Simulation summary

La$_{5}$NbN$_{6}$ (C2/m) / r2SCAN / lanthanum 5d occupation number per atom 1.5 / lanthanum 5d band centre (filled states only, Fermi level at zero) -2.95 eV / lanthanum 4f occupation number per atom 0.2 / lanthanum 4f band centre (filled states only, Fermi level at zero) -2.46 eV / niobium 4d occupation number per atom 2.9 / niobium 4d band centre (filled states only, Fermi level at zero) -3.86 eV
BaAuGa (P$\bar{6}$m2) / r2SCAN / elastic constant C$_{11}$ 80.6 GPa / elastic constant C$_{12}$ 47.4 GPa / elastic constant C$_{13}$ 33.3 GPa / elastic constant C$_{33}$ 54.3 GPa / elastic constant C$_{44}$ 17.8 GPa
ScNiPt$_{4}$Ga$_{2}$ (P4/mmm) / r2SCAN / intraband plasma frequency 3.86 eV / root-mean-square Fermi velocity 4.83 ×10⁵ m/s / ρλ 17.7 ×10⁻¹⁶ Ω m² / lowest free-carrier plasma energy 3.57 eV / ω$_{p}$,max 4.37 eV / resistivity scaling figure of merit ρλ for the best axis 14.6 ×10⁻¹⁶ Ω m²
W$_{2}$Rh$_{5}$Ir (Amm2) / r2SCAN / G 157 GPa / modulus of elasticity 405 GPa / ν 0.29 / calculated density 15.8 g/cm³ / bulk modulus 324 GPa / elastic anisotropy index Aᵁ 0.06
ScMgMo (P4/nmm) / r2SCAN / first-neighbor distance r(Mo–Mo) 2.66 angstrom / shortest Sc–Mo distance 2.89 angstrom / first-neighbor distance r(Mg–Mg) 3.11 angstrom
ScVRu$_{2}$ (P4/mmm) / r2SCAN / absorptive part of the interband relative permittivity at 0.5 eV 27 / absorptive part of the interband relative permittivity at 0.75 eV 28 / absorptive part of the interband relative permittivity at 1 eV 24 / absorptive part of the interband relative permittivity at 1.25 eV 23 / absorptive part of the interband relative permittivity at 1.5 eV 41 / absorptive part of the interband relative permittivity at 2 eV 40
niobium oxyphosphate (Pna2$_{1}$) / r2SCAN shifted to the HSE06 gap / long-wavelength index of refraction 1.89 / high-frequency dielectric constant 3.58 / index of refraction at 589 nm 1.95 / Δn (long-wavelength limit) 0.063 / refractive-index anisotropy at 589 nm 0.076 / Abbe value 19
Sr$_{2}$Zn$_{2}$Sn (C2/m) / r2SCAN / L* (CIELAB colour) 76 / color coordinate a* -2 / b* (CIELAB color) -1 / C* value in CIELAB color space 2
Y$_{3}$CuSiS$_{7}$ (P6$_{3}$) / r2SCAN / bulk-to-shear modulus ratio 1.94 / longitudinal sound velocity 5.56 km/s / transverse sound velocity 3.07 km/s / average sound velocity 3.42 km/s / Debye temperature θ$_{D}$ 375 K / theoretical minimum κ$_{L}$ 0.88 W m-1 K-1
AgV2O6 (C2/c) / r2SCAN / volume per atom 14.9 Å³/atom
Sr$_{3}$Lu$_{2}$O$_{5}$Br$_{2}$ (I4/mmm) / r2SCAN / shortest Lu–O distance 2.07 angstrom / shortest Sr–O distance 2.60 angstrom / shortest Lu–Br distance 3.05 angstrom
K$_{2}$Np$_{3}$TiO$_{12}$ (R$\bar{3}$m) / r2SCAN shifted to the HSE06 gap / long-wavelength index of refraction 2.06 / high-frequency dielectric constant 4.26 / index of refraction at 589 nm 2.15 / Δn (long-wavelength limit) 0.022 / refractive-index anisotropy at 589 nm 0.013 / Abbe value 18
BaAl$_{2}$O(BO$_{3}$)$_{2}$ (R32) / GW (G0W0 from r2SCAN) / calculated smallest direct gap 8.02 eV / QP renormalization factor Z$_{VBM}$ 0.81 / quasiparticle residue at the bottom of the conduction band 0.88 / calculated band-gap energy (incl. SOC) 8.01 eV / calculated minimum vertical band gap in the presence of SOC 8.01 eV [experimental value: optical gap 6.19 eV]
CaAg$_{3}$Zn$_{2}$ (P6$_{3}$/mmc) / r2SCAN / intraband plasma frequency 6.42 eV / root-mean-square Fermi velocity 9.39 ×10⁵ m/s / ρλ 11.8 ×10⁻¹⁶ Ω m² / lowest free-carrier plasma energy 5.71 eV / ω$_{p}$,max 6.75 eV / resistivity scaling figure of merit ρλ for the best axis 10.8 ×10⁻¹⁶ Ω m²
Ba$_{12}$PtAg$_{6}$ (R$\bar{3}$) / r2SCAN / volume per atom 46.0 Å³/atom
GdAl (Cmcm) / r2SCAN / elastic constant C$_{44}$ 45.4 GPa / elastic constant C$_{55}$ 31.2 GPa / elastic constant C$_{66}$ 45.2 GPa